First-principles data

formula & space group & measured & theory & result \\
\hline
bixbyite Al$_{2}$O$_{3}$ & - & Al2O3 (R-3c): volume 8.48 Å³/atom (diffraction) & PBEsol & volume 8.8 Å³/atom \\
CsAg$_{2}$I$_{3}$ & P$\bar{4}$m2 & - & r2SCAN+rVV10 & formation energy per atom -0.77 eV/atom \\